Calculated properties

Task: estimate the Stillinger-Weber (force field) result for Hg<sub>4</sub>CdSeTe<sub>4</sub> [R3m, #160] (remark: without LO-TO splitting).
Answer: top zone-centre optical mode 201 1/cm

Measurements on WS2 (P63/mmc) find a highest zone-centre phonon of 438 cm⁻¹ (at 300 K, by infrared reflectance, on a pressed pellet).
Q: What does rev-vdW-DF2 give for 2H-WS2 [P63/mmc] (-4.5% uniaxial strain along [1-100]) (remark: without LO-TO splitting)?
A: The top zone-centre optical mode is 437 1/cm.

Task: estimate the DFT (PBEsol) result for Sr3V2O8 [R-3m] (+1.5% biaxial strain in the (10-10) plane) (remark: without LO-TO splitting).
Answer: top zone-centre optical mode 874 1/cm

Q: What does HSE06 hybrid DFT give for ScZrTaO<sub>6</sub> [P4<sub>2</sub>nm, #102] (biaxially strained by -2.4% in the (001) plane) (remark: without LO-TO splitting)?
A: The top zone-centre optical mode is 879 1/cm.